Calculations on CaLa3Pt2Si2 [Cm] with DFT-r2SCAN yield a calculated band gap of 0.0 eV.
Calculations on BeHg2Te3 [Cmc2_1] with DD-r2SCANH yield a calculated band gap of 1.1 eV.
With DFT-HSE06, we obtain for CoIr2Pd3 [R32] (remark: doubtful: the cell isn't fully relaxed) a calculated band gap of 0.0 eV.
With DFT-r2SCAN, we obtain for Pt2SnSi [P21/m] a calculated band gap of 0.0 eV.
With DFT-HSE06, we obtain for CsKPdSi2 [P-6m2] a calculated band gap of 1.0 eV.
Calculations on Fr3RbNa2BiAs [P3m1] (lattice fixed to that of Cs3RbNa2BiAs) with HSE12s yield a calculated band gap of 0.3 eV.
Calculations on VWS3Se [P3m1] (under 6 GPa pressure) with rVV10 yield a calculated band gap of 0.0 eV.
With PBEsol+DMFT, we obtain for CsRuO3 [R-3m] a calculated band gap of 0.0 eV.
With HSEsol+SOC, we obtain for La2LiAuIn4 [Amm2] a calculated band gap of 0.0 eV.
Calculations on Rb2LiNiF6 [Fm-3m] (ISPIN = 1) with DFT (LDA) yield a calculated band gap of 0.0 eV.
With DFT-HSE06, we obtain for CaNi3SiGe3O12 [R-3] a calculated band gap of 4.1 eV.
With HSE06+D3, we obtain for WS2 [P-6m2] (at 3 GPa) a calculated band gap of 1.8 eV. As measured, WS2 (P-6m2) has an optical gap of 2.0 eV (film, 1 layer, photoluminescence).
With DFT-r2SCAN, we obtain for MnPdNi [C2/m] (under 2.5 GPa pressure) a calculated band gap of 0.0 eV.
Calculations on PbCrF6 [Fm-3m] with SCAN yield a calculated band gap of 0.0 eV.
With DFT-r2SCAN, we obtain for CF4 phase II a calculated band gap of 10.3 eV.
Calculations on MgS [P3m1] with GW (G₀W₀@r2SCAN) yield a calculated band gap of 5.3 eV.
With HSE03, we obtain for Au7Co [Fm-3m] (remark: not the ground state) a calculated band gap of 0.0 eV.
Calculations on Ba6SiGeO2 [I-42m] (uniaxial strain ε = -1.5% along [110]) with DFT-PBEsol yield a calculated band gap of 0.0 eV.
With DFT-r2SCAN, we obtain for AuAlTe2 [I-42d] a calculated band gap of 0.8 eV.
Calculations on NiSe2 [P6_3/mmc] with rVV10 yield a calculated band gap of 0.0 eV.
With mBEEF, we obtain for BaCaTa2O6 [P4/mmm] (lattice fixed to that of BaSrTa2O6) a calculated band gap of 0.0 eV.
Calculations on Al6C3N2 [R-3m] with r2SCAN+rVV10 yield a calculated band gap of 0.0 eV.
With DFT-PBEsol, we obtain for MgAu4In2 [I4/mmm] a calculated band gap of 0.0 eV.
Calculations on antiperovskite Sr3GeO [Pnma] with DFT-PBEsol yield a calculated band gap of 0.3 eV.
Calculations on MgZn6Se5Te2 [R3m] (biaxial ε∥ = -1.6%, (0001) plane) with DFT-HSE06 yield a calculated band gap of 1.2 eV.
Calculations on Rb4CuAgP2 [C2/m] (C2/m site ordering, fraction of unlike pairs = 100%) with DFT-HSE06 yield a calculated band gap of 1.9 eV.
With r2SCANh, we obtain for In2Ga3Al3Sb8 [P3m1] a calculated band gap of 0.8 eV.
Calculations on Cu3AsS4 [P-43m] (biaxial ε∥ = -1%, (111) plane) with BEEF-vdW yield a calculated band gap of 0.0 eV. When unstrained Cu3AsS4 (enargite, Pmn21) is measured, the band gap is 1.28 eV.
Calculations on MgZnLa2Al2 [Immm] with DFT-r2SCAN yield a calculated band gap of 0.0 eV.
With rev-vdW-DF2, we obtain for C7H9NO6S [P-1] (under 1 GPa pressure) a calculated band gap of 3.1 eV.
Calculations on Lu2PBi [P4/nmm] with DFT-HSE06 yield a calculated band gap of 0.0 eV.
Calculations on In4Ga2AlAs7 [C2] with r2SCAN+D4 yield a calculated band gap of 0.6 eV.